DFT results

formula  space group  system  lab value  method  remark  result
triclinic Ag2 Ca1 S1 Se3 Si1  P1  -  -  hybrid DFT (HSE06)  -  mean distance from S to its nearest neighbour 2.127 Å
cubic Nb1 Ta2  Fd$\bar{3}$m  -  -  hybrid DFT (HSE06)  doubtful: the k-mesh, or the interpolation on it, may be too coarse  density of states within about 0.4 eV of the Fermi level 1.046 states/eV per atom
tetragonal Al3 As5 In2  I$\bar{4}$m2  -  -  PET-MAD-S 1.6 (machine-learned potential)  -  volume 25 Å³/atom
tetragonal As1 In3 P2  P$\bar{4}$m2  -  -  DFT (PBEsol)  without LO-TO splitting  highest zone-center phonon 320 cm-1
tetragonal Hf2 Mo1 Ni1  P4/mmm  -  -  hybrid DFT (HSE06)  -  density of states within about 0.2 eV of the Fermi level 0.613 states/eV per atom; mean Fermi velocity 4.633 10⁵ m/s; shear modulus (Hill average) 57.25 GPa; Young's modulus (Hill average) 152.9 GPa; elastic constant C11 263.4 GPa; elastic constant C12 117.2 GPa
Ga2TeS  P63mc  at 1 GPa  -  PET-OMat-S+D3(BJ) (machine-learned potential)  without LO-TO splitting  highest zone-center phonon 309 cm-1
tetragonal B1 In3 N2 P2  P$\bar{4}$m2  -  -  DFT (PBEsol)  without LO-TO splitting  highest zone-center phonon 635 cm-1
tetragonal Cl4 Cu2 Mg1  P$\bar{4}$2m  -  -  DFT-LDA  -  formation energy -1.2 eV/atom
orthorhombic Y1 Zr3  Pmm2  -  -  DFT (r2SCAN)  -  volume 25 Å³/atom
BaCa3O4  P63/mmc  -  -  rigid-ion Morse (force field)  -  shear modulus (Hill average) 41.64 GPa; Young's modulus (Hill average) 107.3 GPa; elastic constant C11 126.4 GPa; elastic constant C12 66.48 GPa; elastic constant C13 42.64 GPa; elastic constant C33 213.6 GPa
hexagonal Ba1 Ca1 O2  P6$_3$/mmc  -  -  DFT (PBEsol)  -  bulk modulus 92 GPa
Sc2S2BrI  Pmm2  -  -  DFT-LDA  -  volume 26 Å³/atom
tetragonal Au4 Ga1 Sc2 Zn1  P4/mmm  -  -  MACE-MPA-0 (machine-learned potential)  -  elastic constant C44 29.03 GPa; Poisson's ratio (Hill average) 0.413; longitudinal speed of sound in a polycrystal 3.220 km/s; transverse speed of sound in a polycrystal 1.240 km/s; elastic Debye temperature 159.6 K
orthorhombic Hf1 S2 Se2 Sn1  Imm2  -  -  hybrid DFT (HSE06)  -  computed band gap 0.7 eV
orthorhombic Na3 Nb1 O9 Ta2  Cmmm  -  -  DFT (PBEsol)  -  elastic Debye temperature 622.6 K
orthorhombic Ge1 Hf1 Mo1  Pnma  uniaxial strain ∥ [010]: +0.5%  -  hybrid DFT (HSE06)  -  density of states within about 0.4 eV of the Fermi level 0.325 states/eV per atom; energy relative to the unstrained cell 0.170 meV/atom; uniaxial stress, positive in tension 0.730 GPa
tetragonal Si2 Ti1 W1  P4mm  -  -  DFT (r2SCAN)  -  density of states within about 0.2 eV of the Fermi level 0.427 states/eV per atom; mean Fermi velocity 5.720 10⁵ m/s; Drude plasma energy (mean over directions) 5.371 eV; Drude plasma energy (in the basal plane) 5.992 eV; Drude plasma energy (along c) 3.838 eV; resistivity times mean free path, ρλ (mean over directions) 10.99 10⁻¹⁶ Ω m²
trigonal C1 N5 Ta4 Ti2  P3m1  -  -  TM  doubtful: it includes the strain energy of another functional's geometry  formation energy -1.2 eV/atom
orthorhombic Al2 Ga1 N3  Imm2  -  -  DFT (PBEsol)  -  static dielectric constant 9
cubic Fe4 Sc1 Ti1  F$\bar{4}$3m  -  -  DFT (r2SCAN)  doubtful; without LO-TO splitting  highest zone-center phonon 365 cm-1
TiS3  Cmcm  +1.5% biaxial strain in the (010) plane  unstrained TiS3 (P21/m): optical gap 1.0 eV (rounded literature value)  rVV10  -  computed band gap 0.3 eV
trigonal Mg3 Se5 Te1 Zn3  P3m1  -  -  PBEsol+SOC  doubtful: it includes the strain energy of another functional's geometry  formation energy -0.9 eV/atom
ZnO2  Pa-3  -3% biaxial strain in the (001) plane  -  DFT (PBEsol)  -  static dielectric constant 11
Pb5Se4Te  I4/mmm  -  -  hybrid DFT (HSE06)  -  computed band gap 0.7 eV